With r2SCAN, we obtain for monoclinic LaBS3 [#11] a maximum phonon wavenumber of 894 cm⁻¹, a frequency of the highest longitudinal optical (LO) mode at the Γ point of 893 cm⁻¹, a phonon band center of 290 cm⁻¹, a Debye temperature from the mean phonon frequency of 557 K, a largest gap in the vibrational density of states (VDOS) of 338 cm⁻¹ and a ZPE of 54.0 meV/atom.

With r2SCAN, we obtain for tetragonal Si3C [#115] (remark: may be too low, without LO-TO splitting) a maximum phonon wavenumber of 685 cm⁻¹.

Calculations on InAsO3 [R3m] with r2SCAN yield a maximum phonon wavenumber of 786 cm⁻¹, a phonon band center of 339 cm⁻¹, a Debye temperature from the mean phonon frequency of 650 K, a largest gap in the vibrational density of states (VDOS) of 64 cm⁻¹, a ZPE of 63.0 meV/atom and a specific heat capacity at constant volume cV (T = 298 K) of 0.407 J g⁻¹ K⁻¹.

Calculations on monoclinic CsHg2Br5 [#11] with r2SCAN+rVV10 yield a maximum phonon wavenumber of 256 cm⁻¹, a frequency of the highest longitudinal optical (LO) mode at the Γ point of 254 cm⁻¹, a phonon band center of 81 cm⁻¹, a Debye temperature from the mean phonon frequency of 156 K, a largest gap in the vibrational density of states (VDOS) of 27 cm⁻¹ and a ZPE of 15.1 meV/atom.

Calculations on LiSCN [Pnma] with r2SCAN+rVV10 yield a maximum phonon wavenumber of 2136 cm⁻¹, a frequency of the highest longitudinal optical (LO) mode at the Γ point of 2136 cm⁻¹, a phonon band center of 454 cm⁻¹, a Debye temperature from the mean phonon frequency of 871 K, a largest gap in the vibrational density of states (VDOS) of 1238 cm⁻¹ and a ZPE of 84.4 meV/atom.

With r2SCAN, we obtain for orthorhombic Sr2GeO4 [#70] a maximum phonon wavenumber of 770 cm⁻¹, a frequency of the highest longitudinal optical (LO) mode at the Γ point of 770 cm⁻¹, a phonon band center of 319 cm⁻¹, a Debye temperature from the mean phonon frequency of 612 K, a largest gap in the vibrational density of states (VDOS) of 188 cm⁻¹ and a ZPE of 59.3 meV/atom.

With r2SCAN, we obtain for orthorhombic Al2Mo3O12 a maximum phonon wavenumber of 1044 cm⁻¹, a frequency of the highest longitudinal optical (LO) mode at the Γ point of 1044 cm⁻¹, a phonon band center of 429 cm⁻¹, a Debye temperature from the mean phonon frequency of 824 K, a largest gap in the vibrational density of states (VDOS) of 302 cm⁻¹ and a ZPE of 79.8 meV/atom.

Calculations on Ti3TaC4 [Pm-3m] with r2SCAN yield a maximum phonon wavenumber of 838 cm⁻¹, a phonon band center of 429 cm⁻¹, a Debye temperature from the mean phonon frequency of 823 K, a largest gap in the vibrational density of states (VDOS) of 74 cm⁻¹, a ZPE of 79.7 meV/atom and a specific heat capacity at constant volume cV (T = 298 K) of 0.373 J g⁻¹ K⁻¹.

Calculations on K2TeCl6 [P21/c] with r2SCAN+rVV10 yield a maximum phonon wavenumber of 299 cm⁻¹, a frequency of the highest longitudinal optical (LO) mode at the Γ point of 299 cm⁻¹, a phonon band center of 131 cm⁻¹, a Debye temperature from the mean phonon frequency of 252 K, a largest gap in the vibrational density of states (VDOS) of 57 cm⁻¹ and a ZPE of 24.5 meV/atom.

With r2SCAN, we obtain for stannite CuZn2InS4 a maximum phonon wavenumber of 352 cm⁻¹, a frequency of the highest longitudinal optical (LO) mode at the Γ point of 352 cm⁻¹, a phonon band center of 202 cm⁻¹, a Debye temperature from the mean phonon frequency of 388 K, a largest gap in the vibrational density of states (VDOS) of 79 cm⁻¹ and a ZPE of 37.6 meV/atom. As measured, CuZn2InS4 (sphalerite, cation-disordered, F-43m) has a Debye temperature of 296 K (ceramic, calorimetric, heat capacity).

Calculations on cubic Mg8Rh4B [#227] with r2SCAN yield a maximum phonon wavenumber of 556 cm⁻¹, a phonon band center of 212 cm⁻¹, a Debye temperature from the mean phonon frequency of 407 K, a largest gap in the vibrational density of states (VDOS) of 231 cm⁻¹, a ZPE of 39.4 meV/atom and a specific heat capacity at constant volume cV (T = 298 K) of 0.473 J g⁻¹ K⁻¹.

With r2SCAN, we obtain for hexagonal LaPdP [#194] a maximum phonon wavenumber of 323 cm⁻¹, a phonon band center of 150 cm⁻¹, a Debye temperature from the mean phonon frequency of 288 K, a largest gap in the vibrational density of states (VDOS) of 56 cm⁻¹, a ZPE of 27.9 meV/atom and a specific heat capacity at constant volume cV (T = 298 K) of 0.257 J g⁻¹ K⁻¹.

Calculations on tetragonal Ta2Si [#140] with r2SCAN yield a maximum phonon wavenumber of 446 cm⁻¹, a phonon band center of 221 cm⁻¹, a Debye temperature from the mean phonon frequency of 423 K, a largest gap in the vibrational density of states (VDOS) of 131 cm⁻¹, a ZPE of 41.0 meV/atom and a specific heat capacity at constant volume cV (T = 298 K) of 0.171 J g⁻¹ K⁻¹.

With r2SCAN+rVV10, we obtain for cubic MnTh6Cl15 [#229] (remark: has imaginary modes; may be too low, without LO-TO splitting) a maximum phonon wavenumber of 257 cm⁻¹.

Calculations on BiMg2FeO6 [R3] with r2SCAN+U yield a maximum phonon wavenumber of 657 cm⁻¹, a frequency of the highest longitudinal optical (LO) mode at the Γ point of 635 cm⁻¹, a phonon band center of 362 cm⁻¹, a Debye temperature from the mean phonon frequency of 694 K, a largest gap in the vibrational density of states (VDOS) of 31 cm⁻¹ and a ZPE of 67.3 meV/atom.

Calculations on Ba2SrS3 [P-3m1] with r2SCAN+rVV10 yield a maximum phonon wavenumber of 270 cm⁻¹, a frequency of the highest longitudinal optical (LO) mode at the Γ point of 270 cm⁻¹, a phonon band center of 142 cm⁻¹, a Debye temperature from the mean phonon frequency of 273 K, a largest gap in the vibrational density of states (VDOS) of 10 cm⁻¹ and a ZPE of 26.5 meV/atom.